| formula | space group | system | theory | calculated electronic band gap [eV] | experiment |
|---|---|---|---|---|---|
| Rb2Cd2OSe2 | C2/m | (010) surface, 4.3 Å film | HSE06 hybrid DFT | 2.22 | - |
| Ti3CuAl2(001) surface | #10 | film 20.5 angstroms in thickness | r2SCAN meta-GGA | 0.00 | - |
| AgCuF6(10-10) surface | #148 | film 4.5 angstroms in thickness | DFT (PBEsol) | 0.44 | - |
| NaCu4S4 | #164 | - | DFT (PBEsol) | 0.00 | - |
| CaPtGa(11-20) surface | #187 | film 10.7 angstroms in thickness | HISS | 0.00 | - |
| RhAl3S6(11-20) surface | #148 | film 12.0 angstroms in thickness | HISS | 2.08 | - |
| Mg4Rh2Ag3(0001) surface | #164 | film 8.4 angstroms in thickness | r2SCAN+rVV10 | 0.00 | - |
| HfMoN2 | Pnma | (100) surface, 5.4 Å film | HSE06 hybrid DFT | 0.00 | - |
| RuCo6 | #148 | - | HSE06 hybrid DFT | 0.00 | - |
| Ba2Sr2Ca3 | P-1 | (001) surface, 17.4 Å film | HSE06 hybrid DFT | 0.00 | - |
| InAlN2 | Pna21 | (010) surface, 10.0 Å film | HSE06 hybrid DFT | 2.46 | Al0.5In0.5N (alloy, wurtzite, P63mc): optical gap 2.56 eV (film, sputtered on sapphire, degenerate n-type 10^20-10^21 cm-3, Burstein-Moss shifted) |
| YInI6 | #5 | 2D slab, 3 layers thick | HISS | 2.97 | - |
| InAl2P2As(100) surface | #119 | film 6.0 angstroms in thickness | HSE06 hybrid DFT | 1.05 | - |
| Pb4O2SBr2 | C2/m | (010) surface, 8.1 Å film | HISS | 3.16 | - |
| powellite (calcium molybdate) | - | - | revTPSS | 3.53 | band gap 3.79 eV (tetragonal scheelite, powder, UV-vis diffuse reflectance) |
| LaNiGa3 | #119 | - | HSE06 hybrid DFT | 0.00 | - |
| WPtNi2(100) surface | #119 | film 3.6 angstroms in thickness | HSE06 hybrid DFT | 0.00 | - |
| NiAl2Ru2 | P4/m | - | optB88-vdW | 0.00 | - |
| CrRu2Zn | #123 | - | MVS | 0.00 | - |
| Ba2HfSe4 | I4/mmm | (100) surface, 10.2 Å film | HSE06 hybrid DFT | 1.98 | - |
| double perovskite Ca2ScSbO6(010) surface | - | film 5.6 angstroms in thickness | r2SCAN+D3(BJ)-ATM | 3.11 | - |
| hexalithium uranate(10-11) surface | #166 | film 15.5 angstroms in thickness | HSE06 hybrid DFT | 4.13 | - |
| Hg8S6TeSe | #8 | - | HISS | 0.50 | - |
| MgZrN2 | - | (001)-oriented film, t_film ≈ 11 Å, surface ∥ parent {11-20}_hex, Cd replacing the outermost Mg | HSE06 hybrid DFT | 2.26 | - |